Simulation summary

We ran PBEsol on neutral antisite Ga on the Mg sublattice in MgGa2GeN4 [Pmm2, no. 25] (32-atom host supercell) and found that its average outward displacement of the defect's nearest neighbors is -0.084 Å and its largest displacement of a host atom is 0.105 Å. When ordered Si0.5Ge0.25Sn0.25 [P3m1, no. 156] is calculated with LDA, the D(E) averaged from about 0.4 eV below to about 0.4 eV above EF is 0.106 states/eV per atom. When Ba2SnTiO6 [Fm-3m, no. 225] is calculated with WC, the average electron effective mass is 0.45 m₀. We ran LDA on a neutral Ag vacancy (site 2 of 8) in AuAg2 [Cm, no. 8] (36-atom host supercell) (remark: doubtful) and found that its D(E) averaged from about 0.4 eV below to about 0.4 eV above EF is 0.246 states/eV per atom. When a sheet of CdSnS2 [R3m, no. 160] (N = 3 layers) is calculated with revTPSS (remark: doubtful), the E_vac − E_CBM is 5.7 eV. When the (1 0 0) face of ZrCuSiAs [P4/nmm, no. 129] (5.5 Å thick film) is calculated with LDA, the D(E) averaged from about 0.2 eV below to about 0.2 eV above EF is 0.700 states/eV per atom. When a sheet of orthorhombic germanium selenide (1 layer thick) is calculated with rev-vdW-DF2, the formation enthalpy is -0.1 eV per atom. When the (11-20) surface of Ga4C3 [R-3m] (5.1 Å film) is calculated with PBEsol, the average nearest-neighbour interatomic distance is 1.957 Å, the distance between the top and bottom atomic planes of the slab is 3.832 Å and the separation of the closest pair of atoms is 1.915 Å. We ran PBEsol on ZrV2W3Si3 [Amm2] and found that its D(E) averaged from about 0.4 eV below to about 0.4 eV above EF is 0.590 states/eV per atom and its formation energy referenced to the P-62m phases of ZrWSi and VWSi is 36.22 meV atom⁻¹. When lanthanum arsenate (LaAsO4) [I41/amd, no. 141] is calculated with PBEsol, the atomic volume is 15 Å3/atom. When Mg2Cd3ZnTe6 [C222, no. 21] is calculated with PBE, the formation enthalpy is -0.6 eV per atom. We ran GLLB-SC on the (0 1 0) face of Zn3S2Se [Imm2, no. 44] (11.6 Å thick film) and found that its theoretical E_gap is 3.4 eV. When the (11-20) face of ordered Cd0.2Zn0.8S [R3m, no. 160] (7.7 Å thick film) is calculated with PBEsol, the average nearest-neighbour interatomic distance is 2.289 Å, the distance between the top and bottom atomic planes of the slab is 6.593 Å and the separation of the closest pair of atoms is 2.240 Å. When ordered MoS0.25Se0.25Te1.5 [Pm, no. 6] is calculated with PBE+D3(BJ), the D(E) averaged from about 0.4 eV below to about 0.4 eV above EF is 0.364 states/eV per atom. When a neutral Ni vacancy (10-fold site) in Th2Ni17 [P63/mmc, no. 194] (38-atom host supercell) is calculated with r2SCAN, the D(E) averaged from about 0.4 eV below to about 0.4 eV above EF is 1.057 states/eV per atom, the spin polarisation of the electronic states near the Fermi level is -61.38 %, the total spin moment per cell is 14.49 μB and the maximum spin magnetic moment on a single atom is 0.622 μB. We ran PBEsol on the (11-20) face of BiSb3 [R3m, no. 160] (6.6 Å thick film) and found that its surface energy is 0.5 J m-2. When Cd2MgZnS2Se2 [Fmm2] is calculated with PBEsol, the average electron effective mass is 0.12 m₀. We ran r2SCAN on the (0 0 1) face of MnNi2Ge2 [Cmcm, no. 63] (4.8 Å thick film) (remark: doubtful) and found that its D(E) averaged from about 0.2 eV below to about 0.2 eV above EF is 1.092 states/eV per atom. When ordered Sc0.5Al0.5N [P4/mmm, no. 123] is calculated with HSE06, the theoretical E_gap is 1.9 eV. When Lu substituting for Ca in CaMgZn4As4 [P2/m] (1 in 4) is calculated with PBE (remark: doubtful: it includes the strain energy of another functional's geometry), the substitution energy E_sub is 0.5 eV. When the (1 0 0) face of lithium indium oxide (LiInO2) [I41/amd, no. 141] (6.5 Å thick film) is calculated with PBE, the theoretical direct band gap is 2.109 eV. When a neutral Ga vacancy in TbYGa4 [P6/mmm, no. 191] (24-atom cell, μi = μi(pure element)) is calculated with PBEsol, the E_form is 1.8 eV. We ran PBEsol on FePd [R-3m] and found that its cell parameter a is 2.670 Å and its unit-cell parameter c is 12.86 Å. We ran PET-OMAD-S (machine-learned potential) on C substituting for N (site 1 of 6) in Hf2TiNb3N6 [P3m1] (1 in 24) and found that its substitution energy E_sub is 1.5 eV. We ran PBE+D3(BJ) on a (10-10) film of ZnTe (about 7 Å thick) and found that its theoretical direct band gap is 1.831 eV. We ran LDA on a neutral N vacancy (site 2 of 4) in Sc2InN3 [C2/m, no. 12] (24-atom cell, μi = μi(pure element)) (remark: doubtful: it includes the strain energy of another functional's geometry) and found that its E_form is 3.0 eV. We ran SCC-DFTB (tight binding) on the (0001) face of hcp silver (7.0 Å thick film) and found that its D(E) averaged from about 0.2 eV below to about 0.2 eV above EF is 0.380 states/eV per atom. We ran PET-OMAD-S (machine-learned potential) on the (110) surface of Ti3Pd5 [P4/mmm] (9.3 Å film) and found that its surface energy is 1.6 J m-2. We ran PBE on the (0 1 0) face of ordered BiSbTe2.5Se0.5 [Cm, no. 8] (8.6 Å thick film) and found that its theoretical E_gap is 0.9 eV. When CsNa2BO3 (Pmmn) is measured, the volume is 14.52 Å³/atom (diffraction). When CsNa2BO3 [Pmmn, no. 59] is calculated with MACE-MPA-0 (machine-learned potential), the atomic volume is 15 Å3/atom. Experimentally, Al2O3 (C2/m) has a density of 3.69 g/cm³ (θ) and a = 11.795, b = 2.91, c = 5.621 Å (powder, diffraction structure refinement, on the paper's own axes). We ran PBE on θ-aluminum oxide [C2/m, no. 12] and found that its density is 3.509 g/cm^3, its average nearest-neighbour interatomic distance is 1.803 Å, its cell parameter a is 11.93 Å, its length of lattice vector b is 2.941 Å, its unit-cell parameter c is 5.671 Å and its conventional unit cell angle β is 104.0 deg. When ordered AlP0.5Sb0.5 [P3m1, no. 156] is calculated with PBE, the arithmetic mean of the Voigt and Reuss shear moduli is 34.75 GPa, the Young's modulus (Voigt–Reuss–Hill average) is 87.66 GPa, the second-order elastic constant C11 is 111.1 GPa, the second-order elastic constant C12 is 39.24 GPa, the second-order elastic constant C13 is 29.51 GPa and the second-order elastic constant C33 is 132.4 GPa.